{"formula": "tetragonal Zr5Ga", "sg": "P4/mmm", "xc": "r²SCAN", "lowest optical phonon at the zone centre (negative if imaginary) [cm⁻¹]": 73.82}
{"formula": "tetragonal LiCd2GaS4", "sg": "I-42m", "xc": "PBEsol", "elastic constant C13 [GPa]": 45.77, "elastic constant C33 [GPa]": 66.08, "elastic constant C44 [GPa]": 29.24, "Poisson's ratio (Hill average)": 0.336, "longitudinal speed of sound in a polycrystal [km/s]": 4.391, "transverse speed of sound in a polycrystal [km/s]": 2.185}
{"formula": "Ba2BiInS5", "sg": "Cmc21", "xc": "r²SCAN", "computed band gap [eV]": 1.85, "experiment": "band gap = 1.55 eV"}
{"formula": "Zr3Sc3Ru2Rh4", "sg": "I4/mmm", "xc": "HSE06", "lowest optical phonon at the zone centre (negative if imaginary) [cm⁻¹]": 92.73}
{"formula": "cubic ScTiFe4", "sg": "F-43m", "xc": "r²SCAN", "remark": "doubtful", "density of states within about 0.2 eV of the Fermi level [states/eV per atom]": 0.388, "spin polarisation near the Fermi level [%]": -15.57, "largest spin moment on one atom [μB]": 2.539}
{"formula": "CaC2N2Se2", "sg": "C2/c", "xc": "G0W0+BSE", "binding energy of the lowest direct exciton [eV]": 1.234, "energy of the lowest bright exciton [eV]": 4.539, "refractive index at 589 nm with excitons": 1.997}
{"formula": "tetragonal Bi2O2Te (bismuth oxytelluride)", "sg": "I4/mmm", "xc": "r²SCAN+D3(BJ)-ATM", "volume [Å³/atom]": 20.1}
{"formula": "Au4Se4Br3Cl", "sg": "P1", "xc": "HSE06+D3(BJ)", "computed band gap [eV]": 1.04}
{"formula": "BAlAs2", "sg": "Pmm2", "case": "+1.5% biaxial strain in the (001) plane", "xc": "SCAN+rVV10", "energy relative to the unstrained cell [meV/atom]": 4.433, "mean in-plane stress, positive in tension [GPa]": 2.654}
{"formula": "orthorhombic SrAgZn2Al", "sg": "Imm2", "xc": "PBEsol", "longitudinal speed of sound in a polycrystal [km/s]": 4.013, "transverse speed of sound in a polycrystal [km/s]": 2.011, "elastic Debye temperature [K]": 245.3}
{"formula": "monoclinic Pb3Sn3Se2Te4", "sg": "C2/m", "xc": "PBEsol", "remark": "doubtful: differences from other cells or methods may come from unequal k-meshes, smearings or other settings", "lowest optical phonon at the zone centre (negative if imaginary) [cm⁻¹]": 20.48}
{"formula": "La2O3", "sg": "P-3m1", "case": "at 8 GPa", "xc": "r²SCAN", "remark": "without LO-TO splitting", "highest zone-center phonon [cm-1]": 465, "experiment": "La2O3 (P-3m1) at ambient pressure: highest zone-centre phonon = 408 cm⁻¹ (single crystal, Raman spectroscopy)"}
{"formula": "HfTiN2S", "sg": "I4mm", "case": "+1% biaxial strain in the (001) plane", "xc": "PBEsol", "volume [Å³/atom]": 18.2}
{"formula": "gamma-tungsten(VI) oxide", "xc": "PBEsol", "remark": "doubtful: this method may have relaxed the cell to another structure than the given one", "lowest optical phonon at the zone centre (negative if imaginary) [cm⁻¹]": 27.09}
{"formula": "rhombohedral Al4C3", "sg": "R-3m", "case": "+2.4% uniaxial strain along [11-20]", "xc": "PBEsol", "lowest optical phonon at the zone centre (negative if imaginary) [cm⁻¹]": 166.6, "mean lattice thermal conductivity at 300 K [W/(m K)]": 21.38, "lattice thermal conductivity across the c axis at 300 K [W/(m K)]": 21.61, "lattice thermal conductivity along the c axis at 300 K [W/(m K)]": 20.94, "mean lattice thermal conductivity at 300 K with a single isotope of each element [W/(m K)]": 21.42}
{"formula": "cubic CdSiF6", "sg": "Fm-3m", "xc": "PBEsol", "static dielectric constant": 4.9}
{"formula": "NiAs-type SnCu", "xc": "PET-MAD-S 1.6 (machine-learned potential)", "volume [Å³/atom]": 18.7, "experiment": "volume = 19.33 Å³/atom (diffraction)"}
{"formula": "chalcopyrite copper gallium telluride", "xc": "r²SCAN+SOC", "volume [Å³/atom]": 27.4}
{"formula": "LaCaCu2Ga2", "sg": "P-3m1", "xc": "PET-OMAD-S (machine-learned potential)", "remark": "doubtful: it relaxed to a cell whose proportions differ from the given one's by over 8%", "formation energy [eV/atom]": -0.37}
{"formula": "monoclinic YAgSe2", "sg": "P2/m", "case": "lattice fixed to that of YAgS2", "xc": "Hartree-Fock", "computed smallest direct gap [eV]": 8.220}
{"formula": "trigonal KPbTlBr6", "sg": "P312", "xc": "PBEsol", "shear modulus (Hill average) [GPa]": 3.65, "Young's modulus (Hill average) [GPa]": 9.91, "elastic constant C11 [GPa]": 21.95, "elastic constant C12 [GPa]": 14.87, "elastic constant C13 [GPa]": 7.96}
{"formula": "monoclinic CdIn2GeSb3As", "sg": "Cm", "xc": "PBEsol", "volume [Å³/atom]": 31.1}
{"formula": "tetragonal ZrTiAg", "sg": "P4/nmm", "xc": "EAM (force field)", "remark": "without LO-TO splitting", "highest zone-center phonon [cm-1]": 246}
{"formula": "stannite copper zinc tin sulfide", "xc": "r²SCAN", "lattice constant a [Å]": 5.404, "lattice constant c [Å]": 10.85, "density [g/cm³]": 4.604, "mean distance to the nearest neighbour [Å]": 2.320, "shortest distance from Zn to its first shell of neighbours [Å]": 2.348, "longest distance from Zn to its first shell of neighbours [Å]": 2.348, "experiment": "a = 5.433, c = 10.837 Å (powder X-ray diffraction), density = 4.54 g/cm³ (kesterite, powder, measured density, not X-ray, direct density measurement)"}